DFT results

Crystal & Symmetry & System & Theory & Remark & Result & observed \\
\hline
Ca$_{2}$MnO$_{6}$Sb & No. 12 & +2.4% shear strain between [001] and [010] & AK13 & not the ground state & largest on-site spin moment 3.794 μB & - \\
CoSc$_{2}$Sn & No. 123 & - & DFT-PBEsol & doubtful & largest on-site spin moment 0.694 μB & - \\
MnGe4S5 & I4 & - & DFT (LDA) & not the ground state & largest on-site spin moment 4.017 μB & - \\
F$_{7}$Mn$_{3}$Tl & No. 74 & - & PBE+U & - & largest on-site spin moment 4.680 μB & - \\
CoC4N2H4F2 & Cmmm & - & r²SCAN+rVV10 & not the ground state & largest on-site spin moment 2.755 μB & - \\
CuF$_{2}$ & No. 64 & on the lattice of AuF2 & optB88-vdW & doubtful: the run may have ended in a false, metastable or unconverged electronic or spin state & largest on-site spin moment 0.000 μB & unstrained CuF2 (monoclinic distorted rutile, P21/c): ordered moment 0.75 μB (for Cu, neutron powder diffraction) \\
Ba$_{2}$FeSe$_{6}$Sr & No. 87 & - & hybrid DFT (HSE06) & - & largest on-site spin moment 3.486 μB & - \\
Ca$_{2}$I$_{6}$Mn & No. 162 & at 2 GPa & DFT (LDA) & - & largest on-site spin moment 4.149 μB; magnetocrystalline anisotropy energy (positive for an easy axis) -0.015 meV atom⁻¹; K$_{MCA}$ (> 0 for an easy axis) -0.073 MJ/m³; μ$_{orb}$ of the most magnetic element 0.043 μB & - \\
BiF$_{5}$Ni & No. 15 & spins up-up-down-down & DFT (r2SCAN) & - & largest on-site spin moment 1.758 μB; magnetic energy difference E − E(FM start) -9.482 meV per Ni atom & - \\
PbNiC2O6 & R-3m & at 2.5 GPa & PBEsol+U & - & largest on-site spin moment 1.758 μB & - \\
Ga$_{4}$MnO$_{8}$Zn & No. 216 & +2% biaxial strain in the (111) plane & DFT-PBEsol & - & largest on-site spin moment 4.371 μB; strain energy 8.307 meV atom⁻¹; direction-averaged in-plane stress σ$_{ip}$ (positive for tension) 6.404 GPa & - \\
Ge$_{3}$MnS$_{2}$Te$_{2}$ & No. 166 & - & r²SCAN-L & - & largest on-site spin moment 4.397 μB & - \\
UO2Br & Cmcm & - & vdW-DF2 & - & largest on-site spin moment 1.069 μB & - \\
Fe$_{3}$GaZn$_{2}$ & No. 123 & - & hybrid DFT (HSE06) & - & largest on-site spin moment 3.150 μB & - \\
HfO$_{4}$V & No. 12 & - & hybrid DFT (HSE06) & - & largest on-site spin moment 1.008 μB & - \\
GdI$_{3}$ & - & 2D sheet & PBEsol+U & - & largest on-site spin moment 7.046 μB & - \\